Simulation summary

D03 YMg3 (space group Fm-3m); PBE; shear modulus 26 GPa; Young's modulus 64 GPa
Eu2CuZnSn2 (space group P3m1); r2SCAN, from the elastic constants; longitudinal sound speed of a polycrystal 3.42 km/s; shear sound speed of a polycrystal 2.04 km/s; Debye temperature from the elastic constants 224 K
quadruple perovskite LaCu3Fe4O12; r2SCAN; density 6.25 g/cm³; energy above competing phases -10 meV/atom; cohesive energy 5.00 eV/atom; states at Fermi level 0.16 per eV per atom
iron oxyfluoride (space group Pca21); HSE06; computed least direct gap 4.07 eV
SCl3F3 (space group I-4); a learned potential, harmonic, on a structure that the potential relaxed and DFT didn't; lowest optical phonon at Γ (negative if imaginary) by a learned potential 15 cm⁻¹; highest phonon at Γ without the LO shift by a learned potential 834 cm⁻¹; lowest phonon among the waves that double the cell (negative if imaginary) by a learned potential -12 cm⁻¹; top of the phonon spectrum by a learned potential 853 cm⁻¹
La2NiO4 (space group I4/mmm); r2SCAN+rVV10; computed least direct gap 1.37 eV
Y2BiO2 (space group I4/mmm); PBE; magnetic moment 0.00 μB per atom
YOs (space group Pm-3m); r2SCAN; formation energy 0.00 eV per atom
Pb2Bi2S5 (space group P-3m1); r2SCAN+rVV10; formation energy -0.53 eV per atom
silicon (space group P6122); r2SCAN; density 2.13 g/cm³; energy above competing phases 73 meV/atom; vs experimental value: Si (Fd-3m): density = 2.33 g/cm³ (bulk)
Na3HTe (space group Pm-3m); HSE06; magnetic moment 0.00 μB per atom
EuYON (space group P4/mmm); r2SCAN; formation energy -2.48 eV per atom
NaMoO2 (space group C2/m); r2SCAN; computed least direct gap 1.15 eV
Hf5Ge3C (space group P63/mcm); r2SCAN; magnetic moment 0.00 μB per atom
NbNCl (space group Pmmn); r2SCAN+rVV10; volume 17.5 Å³ per atom
hexagonal gadolinium oxide; r2SCAN; computed least direct gap 4.32 eV; vs experimental value: Gd2O3 (C2/m): optical gap = 5.1 eV (roughly, at an unstated temperature, by electron energy-loss spectroscopy, on a thinned polycrystal)
sodium tetrathiotantalate (space group I-43m); HSE06; computed least direct gap 3.14 eV
LuCuSn (space group P63/mmc); r2SCAN; volume 20.5 Å³ per atom
K7Si3C32F21 (space group P3); r2SCAN+rVV10; computed least direct gap 0.74 eV
BeBrF (space group Cmc21); r2SCAN+rVV10; volume 18.6 Å³ per atom
Ac4NiMn3O12 (space group R-3); r2SCAN+U; formation energy -2.93 eV per atom
Mn3SeS2 (space group P-62m); a study of an altermagnet's splitting in HSE06 (with r2SCAN+rVV10's k-mesh correction); mean altermagnetic splitting in HSE06 0.273 eV
Y2ZnTiO6 (space group P21/m); r2SCAN+U; density 5.00 g/cm³; energy above competing phases 25 meV/atom
Tl3VI6 (space group R3); r2SCAN+U+rVV10; volume 40.5 Å³ per atom
K3Cu3As2 (space group R-3m); r2SCAN+rVV10; bulk modulus 30 GPa
Li2VTe2O9 (space group P-1); r2SCAN+U; largest atomic moment 0.78 μB; magnetisation 0.00 T; lead of parallel spins over the best other order -1 meV per magnetic atom
NaReN2 (space group R-3m); r2SCAN; density 9.15 g/cm³; energy above competing phases 307 meV/atom; cohesive energy 4.73 eV/atom; states at Fermi level 0.40 per eV per atom
Fe3CrO6 (space group Cm); r2SCAN+U; volume 10.9 Å³ per atom
Zr3Be5Zn (space group P-62m); r2SCAN; shear modulus 93 GPa; Young's modulus 223 GPa
TlInI2 (space group Pmma); r2SCAN+rVV10; energy to give off solid I 1.02 eV per I atom; mass that the first step gives off as I 22.1 %
strontium lanthanum gallate (space group I4mm); r2SCAN; volume 13.3 Å³ per atom
zinc indium sulfide (space group Cmcm); PBE; volume 20.9 Å³ per atom; vs experimental value: ZnIn2S4 (R3m): volume = 22.90 Å³/atom (diffraction)